Computed values

| crystal | space group | system | functional | mean atomic volume [Å^3/atom] | lab value |
|---|---|---|---|---|---|
| trigonal Te2SeO9 | P-3m1 | pressurized to 4 GPa | PET-OMat-S (machine-learned potential) | 13 | - |
| B1 InP | - | - | DFT (LDA) | 20 | InP (F-43m): volume 25.41 Å³/atom (diffraction) |
| rhombohedral Co3RuSi8 | R-3m | pressurized to 2 GPa | GFN1-xTB (tight binding) | 14 | - |
| tetragonal HfGeSi2O8 | I-4m2 | - | MACE-MPA-0 (machine-learned potential) | 10 | - |
| rock-salt LiCl | - | (111) biaxial strain, ε = +1% | DFT-PBE | 17 | unstrained LiCl (Fm-3m): volume 17.00 Å³/atom (diffraction) |
| rock-salt YN | - | ε_[110] = -4.5%, uniaxial | DFT-PBE | 14 | unstrained YN (Fm-3m): volume 14.65 Å³/atom (diffraction) |
| monoclinic NbTaK2O6 | Pm | (001) biaxial strain, ε = -1.5% | PET-MAD-S 1.6 (machine-learned potential) | 13 | - |
| trigonal MoNbN2 | P-3m1 | (10-10) biaxial strain, ε = +1% | DFT-PBEsol | 10 | - |